Calculated properties

inverse Heusler Fe2CoSi (F-43m)
functional: SCAN
net spin moment: 1.3 μB/atom
measured: saturation moment per atom 1.22 μB (polycrystal, 5 K, SQUID magnetometry at 5 T)

BeZn4S4Te (R3m)
functional: r2SCAN+D4
calculated Eg^dir: 0.858 eV